Q: What does DFT (PBEsol) give for Ag₃NO₃Se (R3c) (ε_[11̄00] = +1%, uniaxial)?
A: The calculated direct gap E_g,dir is 0.660 eV.

Q: What does rev-vdW-DF2 give for MgZn3S2Se2 (Pmm2)?
A: The calculated direct gap E_g,dir is 1.663 eV.

Q: What does hybrid DFT (HSE06) give for AlGa₄In₂Sb₇ (R3m)?
A: The calculated direct gap E_g,dir is 0.478 eV.

Q: What does hybrid DFT (HSE06) give for Ga2SnTe (I-42d) (+3% uniaxial strain along [100])?
A: The calculated direct gap E_g,dir is 0.462 eV.

Task: estimate the LC-ωPBE result for AgLiP₂Sr₂ (P6̄m2) (same cell size and shape as LiBa₂AgP₂).
Answer: calculated direct gap E_g,dir 5.310 eV

In the lab, Cd0.25Zn0.75O (alloy, P63mc) shows a band gap of 2.46 eV (film, near-band-edge luminescence).
Q: What does GW (G0W0 from PBE) give for ordered Cd₀.₂₅Zn₀.₇₅O (Cm)?
A: The calculated direct gap E_g,dir is 1.131 eV.

Task: estimate the HSEsol result for BeMg₂SeTe₂ (Imm2).
Answer: calculated direct gap E_g,dir 2.405 eV and median optical transition energy 6.035 eV

Task: estimate the HSE12s result for GeBi4Se7 (P-3m1).
Answer: calculated direct gap E_g,dir 0.824 eV

Q: What does DFT (PBEsol) give for a freestanding sheet of Sb₂S₃ (antimony(III) sulfide) (-1.6% uniaxial strain along the shortest lattice vector)?
A: The calculated direct gap E_g,dir is 1.311 eV.

Task: estimate the hybrid DFT (HSE06) result for Cd₃Pb₂Se₆Sn (P3m1).
Answer: calculated direct gap E_g,dir 0.802 eV and median optical transition energy 3.070 eV

Q: What does hybrid DFT (HSE06) give for Cd2HgS2Te (Cm)?
A: The calculated direct gap E_g,dir is 0.979 eV.

Q: What does HSE06+D3 give for C₈H₁₂P₄ (P1̄)?
A: The calculated direct gap E_g,dir is 3.271 eV.

Task: estimate the B3LYP result for corundum-type Mg₄O₉Ta₂ (P3̄c1) ((0001)-plane biaxial strain: +1.5%, cell clamped out of plane).
Answer: calculated direct gap E_g,dir 6.145 eV

Q: What does evGW@r2SCAN give for Ge₂H₂S₃ (R3̄) (biaxial ε_∥ = +1.5%, (0001) plane)?
A: The calculated direct gap E_g,dir is 5.411 eV.

Task: estimate the r2SCAN+D3(BJ) result for C₈H₂₀Cu₂I₂N₄S₄ (P1̄).
Answer: calculated direct gap E_g,dir 2.208 eV

Task: estimate the r2SCAN+D3(BJ)+SOC result for C₂H₆Se₆ (P2₁/c).
Answer: calculated direct gap E_g,dir 0.610 eV